cuprite (Cu2O), neutral H interstitial, 24-atom host supercell; PBEsol (remark: doubtful: the moment doesn't fit the electron count, so bands are partly filled on this k-mesh); total spin magnetic moment of the cell: 0.576 Bohr magnetons; largest atomic spin magnetic moment: 0.114 Bohr magnetons
ordered W0.5Mo0.5Te2 (Pmn21, No. 31); optB86b-vdW (remark: doubtful: it includes the strain energy of another functional's geometry); ΔEf: -0.15 eV atom⁻¹
1T-CrTe2; r2SCAN+rVV10; magnetization M: 0.86 Bohr magnetons per atom [experiment: saturation moment per atom = 0.5667 μB]
L10 CuNi (P4/mmm); r2SCAN (remark: doubtful); DOS near EF (about ±0.4 eV): 0.957 states/eV per atom; spin polarization near the Fermi level: -47.93 %; largest atomic spin magnetic moment: 0.353 Bohr magnetons
Cr2SbBr2I (Pmm2, No. 25); r2SCAN; spin polarization near the Fermi level: 81.87 %; largest atomic spin magnetic moment: 3.659 Bohr magnetons
RuTiSrBaO6 (P4mm, No. 99); r2SCAN; magnetization M: 0.20 Bohr magnetons per atom
PtSSe (P3m1), Cl substituting for Se (site 3 of 4), 1 in 12; r2SCAN+rVV10 (remark: doubtful: the average over energy may be far from the value at the Fermi level itself, and can even change the other way); DOS near EF (about ±0.4 eV): 0.192 states/eV per atom
TiCrSe2 (P-3m1), (10-10) surface, 6.4 Å film; PBE; largest atomic spin magnetic moment: 3.373 Bohr magnetons